Sn2Ge2S2TeSe in Pm | r2SCAN+rVV10 | mean distance from Se to its 3 nearest neighbours 2.575 Å | mean distance from Te to its 3 nearest neighbours 2.743 Å
YLiO2 in P63/mmc, #194 | HSE06+BSE | refractive index at 589 nm with excitons 1.990
MgCdSeTe in R3m, #160 | r2SCAN | formation energy -1.0 eV per atom
Nb2BAs in P63/mmc, #194 | r2SCAN+SOC | volume 15 Å³ per atom
3C-BaOsO3 | r2SCAN+SOC | volume 13 Å³ per atom
SrPdIrGe2 in I-4m2 | PET-OMat-S (machine-learned potential) | lowest optical phonon at the zone centre (negative if imaginary) 96.05 cm⁻¹
AgHg2InSe3S in Cm, #8 | r2SCAN+rVV10 | formation energy -0.4 eV per atom
YMn2In in R3m, #160 | PBEsol (remark: doubtful) | volume 19 Å³ per atom
magnesium oxide in P42/mnm, #136 | HSE06+BSE | binding energy of the lowest direct exciton 0.624 eV | refractive index at 589 nm with excitons 1.781; vs lab value: MgO (Fm-3m): refractive index = 1.74 (at 589 nm); MgO (rocksalt, Fm-3m): exciton binding energy = 145 meV
TaW2Mo in Pm, #6 | PBEsol | volume 16 Å³ per atom
Cd3HgS2Se2 in R3m, #160, +2% biaxial strain in the (10-10) plane | HSE06 | lowest optical phonon at the zone centre (negative if imaginary) 26.13 cm⁻¹
MoWTi2Si2Ge6 in C2, #5 | PET-OMAD-S (machine-learned potential) | volume 15 Å³ per atom
Zr4PdAu in I422, #97 | HSE06 | volume 21 Å³ per atom
LiHfNO in P-6m2, #187 | TASK | electron effective mass 0.53 electron masses
HfZr2C2 in R-3m, #166 | LAK | calculated band gap 0.0 eV
Cu3Ti-type Cu3Sn, -0.8% biaxial strain in the (001) plane | LDA (VWN) | density of states within about 0.2 eV of the Fermi level 0.265 states/eV per atom
PbGeTe4 in I422, #97, +1% biaxial strain in the (001) plane | r2SCAN | volume 32 Å³ per atom
magnesium cyanamide in R-3m, #166, +1% biaxial strain in the (11-20) plane, other dimensions held | PBEsol | energy relative to the unstrained cell 1.898 meV/atom | mean in-plane stress, positive in tension 3.092 GPa
MgScAlO4 in R3m | evGW@r2SCAN | calculated band gap 7.3 eV
ordered Ta0.5Nb0.5Co3 in Fm-3m, #225 | r2SCAN | lattice constant a 7.202 Å | density 11.16 g/cm³ | mean distance to the nearest neighbour 2.546 Å | shortest distance from Nb to its first shell of neighbours 2.546 Å | longest distance from Nb to its first shell of neighbours 2.546 Å
ordered Sn0.375Si0.125Ge0.5 in Amm2, #38, +1% biaxial strain in the (100) plane | MACE-MPA-0 (machine-learned potential) | lowest optical phonon at the zone centre (negative if imaginary) 44.32 cm⁻¹
MgHfPtZn in F-43m, #216 | r2SCAN (remark: without LO-TO splitting) | highest zone-center phonon 271 cm⁻¹
BaHfN2 in I-42d | M05-2X | calculated band gap 5.7 eV; vs lab value: BaHfN2 (P4/nmm): band gap = 2.17 eV (polycrystal, optical absorption edge)
RbKAuAs in Ama2, #40, at 6 GPa | DD-RSH-CAM | calculated band gap 1.9 eV
MgIn2S4 in I-42m, on the lattice of MgIn2Se4 | LDA | calculated band gap 1.3 eV
Hg2GeTe4 in I-4, #82 | MACE-MPA-0+D3(BJ) (machine-learned potential) | bulk modulus 28 GPa
tin monosulfide in P3m1, #156, +0.75% biaxial strain in the (0001) plane | rev-vdW-DF2 (remark: doubtful: it relaxed to a cell whose proportions differ from the given one's by over 8%) | energy relative to the unstrained cell 0.456 meV/atom | mean in-plane stress, positive in tension 0.394 GPa
Ta5NbIr2Ni4 in I4/mmm, #139 | HISS | calculated band gap 0.0 eV
BaSbAsO6 in P312, #149 | PBEsol (remark: doubtful) | hole mass (harmonic mean over directions) 3.196 m_e
MgZnRb2F6 in Fm-3m, #225 | HSE06 (remark: without LO-TO splitting) | highest zone-center phonon 473 cm⁻¹
Heusler TiCu2Al, -1.6% biaxial strain in the (001) plane | HISS | density of states within about 0.2 eV of the Fermi level 0.316 states/eV per atom | mean Fermi velocity 6.730 10⁵ m/s | energy relative to the unstrained cell 3.134 meV/atom | mean in-plane stress, positive in tension -2.291 GPa
Y2AlInBr8 in P-1, #2, on the lattice of Y2AlInI8 | DSH | calculated smallest direct gap 4.229 eV